Simulation summary

| crystal | space group | functional | remark | result | lab value |
|---|---|---|---|---|---|
| NiFe2Se3 | R-3c, no. 167 | r2SCAN+rVV10 | - | maximum atomic magnetic moment μ_max 3.30 μB; magnetic polarization J 0.00 T; magnitude of the spin polarisation of the Fermi-level density of states 0.00 %; energy by which FM order is favored over the best competing order -38 meV per magnetic atom | - |
| SrBiCdFeO6 | R3 | r2SCAN+U | - | maximum atomic magnetic moment μ_max 3.92 μB; magnetic polarization J 0.00 T; energy by which FM order is favored over the best competing order -59 meV per magnetic atom | - |
| Ca3Co3Fe2O12 | I41/acd, no. 142 | r2SCAN+U | - | maximum atomic magnetic moment μ_max 3.67 μB; magnetic polarization J 0.15 T; energy by which FM order is favored over the best competing order -28 meV per magnetic atom | - |
| MnAlB3O7 | Cmme, no. 67 | r2SCAN+U | - | maximum atomic magnetic moment μ_max 4.50 μB; magnetic polarization J 0.00 T; energy by which FM order is favored over the best competing order -2 meV per magnetic atom | - |
| FePtIrTe5 | P3m1, no. 156 | r²SCAN | - | maximum atomic magnetic moment μ_max 3.30 μB; magnetic polarization J 0.00 T; magnitude of the spin polarisation of the Fermi-level density of states 0.00 %; energy by which FM order is favored over the best competing order -221 meV per magnetic atom | - |
| Sr2LaSi | Pnma, no. 62 | r²SCAN | - | maximum atomic magnetic moment μ_max 0.24 μB; magnetic polarization J 0.00 T; magnitude of the spin polarisation of the Fermi-level density of states 0.00 %; energy by which FM order is favored over the best competing order -17 meV per magnetic atom | - |
| Co3Si5 | P-4n2, no. 118 | r²SCAN | the magnetic order is undecided | maximum atomic magnetic moment μ_max 0.26 μB; magnetic polarization J 0.06 T; magnitude of the spin polarisation of the Fermi-level density of states 15 %; energy by which FM order is favored over the best competing order 0.0 meV per magnetic atom | - |
| Li3MnAl3O7 | Cm, no. 8 | r2SCAN+U | - | maximum atomic magnetic moment μ_max 4.09 μB; magnetic polarization J 0.00 T; energy by which FM order is favored over the best competing order -56 meV per magnetic atom | - |
| Na3Sr5Nb4V4O24 | C2, no. 5 | r²SCAN | - | maximum atomic magnetic moment μ_max 0.89 μB; magnetic polarization J 0.12 T; magnitude of the spin polarisation of the Fermi-level density of states 100 %; energy by which FM order is favored over the best competing order 10.3 meV per magnetic atom | - |
| TiMnCo4Ge2 | P4/mmm | r²SCAN | - | maximum atomic magnetic moment μ_max 3.32 μB; magnetic polarization J 0.86 T; magnitude of the spin polarisation of the Fermi-level density of states 100 %; energy by which FM order is favored over the best competing order 14 meV per magnetic atom | Co2Mn0.5Ti0.5Ge (alloy, Fm-3m): saturation moment per atom = 0.85 μB (low temperature compared to Tc, SQUID magnetometry) |
| Ba2CrMn3P4 | P42/mcm | r²SCAN | the magnetic order is undecided | maximum atomic magnetic moment μ_max 3.67 μB; magnetic polarization J 0.00 T; magnitude of the spin polarisation of the Fermi-level density of states 0.00 % | - |
| Y3Si | Pnma, no. 62 | r²SCAN | the magnetic order is undecided | maximum atomic magnetic moment μ_max 0.16 μB; magnetic polarization J 0.11 T; magnitude of the spin polarisation of the Fermi-level density of states 19 %; energy by which FM order is favored over the best competing order 0.9 meV per magnetic atom | - |
| Pt2CoGa | I4/mmm, no. 139 | r²SCAN | - | maximum atomic magnetic moment μ_max 2.04 μB; magnetic polarization J 0.46 T; magnitude of the spin polarisation of the Fermi-level density of states 6 %; energy by which FM order is favored over the best competing order 95 meV per magnetic atom | - |
| CrZn3P4 | P21/c | r2SCAN+rVV10 | the magnetic order is undecided | maximum atomic magnetic moment μ_max 2.59 μB; magnetic polarization J 0.25 T; magnitude of the spin polarisation of the Fermi-level density of states 16 %; energy by which FM order is favored over the best competing order -1 meV per magnetic atom | - |
| Y4MnFe3O12 | P21/c, no. 14 | r²SCAN | - | maximum atomic magnetic moment μ_max 3.79 μB; magnetic polarization J 0.00 T; energy by which FM order is favored over the best competing order -169 meV per magnetic atom | - |
| Cr6PdGa4 | I4/mmm, no. 139 | r²SCAN | - | maximum atomic magnetic moment μ_max 2.67 μB; magnetic polarization J 0.00 T; magnitude of the spin polarisation of the Fermi-level density of states 0.00 %; energy by which FM order is favored over the best competing order -264 meV per magnetic atom | - |
| Mg2VO3 | C2/m, no. 12 | r2SCAN+U | - | maximum atomic magnetic moment μ_max 2.19 μB; magnetic polarization J 0.00 T; energy by which FM order is favored over the best competing order -202 meV per magnetic atom | - |
| K5HfO3N | P-1 | r²SCAN | - | maximum atomic magnetic moment μ_max 0.19 μB; magnetic polarization J 0.00 T; energy by which FM order is favored over the best competing order -18 meV per magnetic atom | - |
| La21Fe8C12Sb7 | Fm-3m, no. 225 | r²SCAN | - | maximum atomic magnetic moment μ_max 1.95 μB; magnetic polarization J 0.00 T; magnitude of the spin polarisation of the Fermi-level density of states 0.00 %; energy by which FM order is favored over the best competing order -59 meV per magnetic atom | - |
| Cu3GaO6 | Pc, no. 7 | r²SCAN | - | maximum atomic magnetic moment μ_max 0.88 μB; magnetic polarization J 0.00 T; energy by which FM order is favored over the best competing order -108.1 meV per magnetic atom | - |
| Cr2Cu5Ga3 | P21/m, no. 11 | r²SCAN | - | maximum atomic magnetic moment μ_max 3.24 μB; magnetic polarization J 0.00 T; magnitude of the spin polarisation of the Fermi-level density of states 2 %; energy by which FM order is favored over the best competing order -232 meV per magnetic atom | - |
| MgNiZrO4 | P2/c, no. 13 | r2SCAN+U | the magnetic order is undecided | maximum atomic magnetic moment μ_max 1.69 μB; magnetic polarization J 0.19 T; energy by which FM order is favored over the best competing order -45 meV per magnetic atom | - |
| cubic Sc3In | - | r²SCAN | - | maximum atomic magnetic moment μ_max 0.48 μB; magnetic polarization J 0.24 T; magnitude of the spin polarisation of the Fermi-level density of states 72 %; energy by which FM order is favored over the best competing order 11 meV per magnetic atom | Sc3In (P63/mmc): ordered moment = 0.045 μB (for Sc, zero-field magnetization extrapolated to T = 0), saturation moment per atom = 0.05 μB |
| Ni2Au2Se5 | P21/m | r2SCAN+rVV10 | the magnetic order is undecided | maximum atomic magnetic moment μ_max 0.68 μB; magnetic polarization J 0.02 T; magnitude of the spin polarisation of the Fermi-level density of states 38 % | - |